Computed values

Experiment gives ZnAl2Se4 (I-4) a band gap of 3.52 eV (at 13 K, by optical spectroscopy, on a single crystal). At the HSE06 hybrid DFT level, ZnAl2Se4 (Pm) shows a calculated minimum direct band gap of 2.06 eV.

According to HSE06 hybrid DFT, Cs₂PdI₅ (P4/mmm) has a calculated minimum direct band gap of 0.66 eV.

According to HSE06 hybrid DFT, AgAlSi2As4 (I-4) has a calculated minimum direct band gap of 1.49 eV.

According to HSE06 hybrid DFT, LiBeSi₃N₅ (P2₁) has a calculated minimum direct band gap of 6.34 eV, a theoretical density of 3.15 g/cm3 and an energy above the convex hull of competing phases of 37 meV/atom.

At the r2SCAN+D4 level, (As₄S₅)(As₄S₄Cl₂) (P1) shows a calculated minimum direct band gap of 2.08 eV.

In experiments on Ba2BiTaO6 (R-3), the band gap is 3.2 eV (film, 40 nm, optical absorption). At the r2SCANh level, cubic double perovskite Ba₂BiTaO₆ shows a calculated minimum direct band gap of 3.66 eV, a theoretical density of 7.98 g/cm3 and an energy above the convex hull of competing phases of 29 meV/atom.

According to HSE06 hybrid DFT, LuHCl₂ (P6₃/mmc) has a calculated minimum direct band gap of 5.62 eV and a theoretical density of 4.81 g/cm3.

At the HSE06 hybrid DFT level, (H3O)KBeF4 (P3) shows a calculated minimum direct band gap of 8.78 eV.

According to HSE06 hybrid DFT, LaO(O3) (Pcca) has a calculated minimum direct band gap of 2.80 eV.

According to HSE06 hybrid DFT, Tl₂PdBrF₃ (Amm2) has a calculated minimum direct band gap of 2.74 eV.

At the HSE06 hybrid DFT level, BaMg₂P₂ (I4/mmm) shows a calculated minimum direct band gap of 1.94 eV.

According to r2SCAN meta-GGA, Cs₂CuB₂O₅ (Cc) has a calculated minimum direct band gap of 1.65 eV.